Simulation summary

We ran HSE06 on Lu2BiO2F5 [Imm2] and found that its magnetic moment is 0.0 μ_B/atom. When CsYRh2Te6 [P-31m] is calculated with r²SCAN+rVV10, the magnetic moment is 0.0 μ_B/atom. We ran r2SCAN on CsIn3O5 [Pnma] and found that its magnetic moment is 0.0 μ_B/atom. When RbK3Pd2C4 [P3m1] is calculated with a learned potential, at 300 K with vibrations, on a structure that the potential relaxed and DFT didn't, the volume at 300 K from a machine-learned potential including vibrational effects is 24.53 Å³/atom. When Ruddlesden-Popper barium orthoplumbate (gap: HSE06, wavelength: 589, thickness: 500) is calculated with r2SCAN, the theoretical Kane energy parameter of the lowest vertical band-to-band transition is 0.78 eV. We ran r²SCAN+rVV10 on Y3AlC [Pm-3m] and found that its volume per atom is 23 Å³/atom. When LaBiMn2O6 [Cc] is calculated with r²SCAN+U, the volume per atom is 12 Å³/atom. When TlAlCrF7 [Cmcm] is calculated with r²SCAN+rVV10, the shear modulus G is 35.4 GPa and the Young's modulus is 87.3 GPa. We ran r2SCAN on chalcopyrite copper gallium diselenide and found that its ρ is 5.54 g cm⁻³, its energy above the convex hull of competing phases is -61 meV atom⁻¹ and its atomization energy per atom is 3.52 eV atom⁻¹. Experiment gives CuGaSe2 (I-42d) a density of 5.56 g/cm³ (chalcopyrite) and a cohesive energy of 3.456 eV per atom (mass spectrometry). When cesium hexafluorovanadate(V) (CsVF6) [R-3] is calculated with r²SCAN+rVV10, the ρ is 3.85 g cm⁻³, the energy above the convex hull of competing phases is -151 meV atom⁻¹ and the atomization energy per atom is 4.53 eV atom⁻¹. We ran r2SCAN on sodium tetrafluoroaurate (NaAuF4) [I4/mcm] and found that its magnetic moment is 0.0 μ_B/atom. We ran r2SCAN on copper germanium selenide (Cu2GeSe3) [P1] and found that its formation energy from the elements is -0.2 eV atom⁻¹. In the lab, Cu2GeSe3 (Cc) shows a formation enthalpy of -170 kJ/mol, or -0.3 eV per atom (at 298 K, by electromotive force measurements). When Cs2Co3O6 [P1] is calculated with r²SCAN+U, the magnetic moment is 0.0 μ_B/atom. We ran r2SCAN on ScVRe [Imma] (NM calculation) and found that its K_0 is 177 GPa. We ran r²SCAN+U on PbCr2O4 [Fd-3m] and found that its magnetic moment is 0.9 μ_B/atom. We ran r2SCAN on NaZnN [Cmme] and found that its volume per atom is 15 Å³/atom. We ran r2SCAN on LuPtC2 [Amm2] and found that its volume per atom is 13 Å³/atom. When Ba2NiNbO6 [R-3m] is calculated with PBE+U, the volume per atom is 14 Å³/atom. We ran r²SCAN+rVV10 on tungsten ditelluride (WTe2) [C2/m] and found that its volume per atom is 26 Å³/atom. We ran r2SCAN on ThRu3B2 [P6/mmm] and found that its volume per atom is 14 Å³/atom. When it is measured, the volume is 13.54 Å³/atom (diffraction). We ran r²SCAN+rVV10 on Ti2NiBeGe2 [P-4m2] and found that its magnetic moment is 0.0 μ_B/atom. We ran PBE on niobium iron antimonide (NbFeSb) [F-43m] and found that its magnetic moment is 0.0 μ_B/atom. We ran r2SCAN on KPbSb [P6_3/mmc] and found that its magnetic moment is 0.0 μ_B/atom. We ran r2SCAN on Dy6Nb5S16 [Cm] (remark: 4f levels left out) and found that its theoretical energy band gap is 0.0 eV. We ran r2SCAN on rhenium dinitride (ReN2) [P2_1/c] and found that its formation energy from the elements is 0.0 eV atom⁻¹. When Na2LiGdBr6 [R3] is calculated with r²SCAN+rVV10, the specific capacity for sodium removal in the first oxidation step is 78 mAh/g and the first-step Na uptake capacity is 19 mAh/g. When UNiBi2 [P4/nmm] is calculated with PBEsol, the theoretical energy band gap is 0.0 eV. When Cs2VBr6 [I4/mmm] (double counting: following, kelvin: 600) is calculated with PBEsol+DMFT at 600 K, paramagnetic, the maximum single-axis long-lived local moment of the paramagnetic phase from DMFT is 1.1 μB and the largest single-axis instantaneous local moment from dynamical mean-field theory is 1.76 μB. When Ti4PdCd [P4/mmm] is calculated with r2SCAN, the formation energy from the elements is -0.2 eV atom⁻¹. We ran PBE on La2YPt2 [P4/mbm] and found that its ρ is 9.53 g cm⁻³, its atomization energy per atom is 5.72 eV atom⁻¹ and its Fermi-level density of states is 1.07 per eV per atom. When LiNbO3-type FeScO3 is calculated with r²SCAN+U+rVV10, the formation energy from the elements is -2.8 eV atom⁻¹. We ran r2SCAN on Ta3C2N [P63mc] and found that its formation energy from the elements is -0.8 eV atom⁻¹.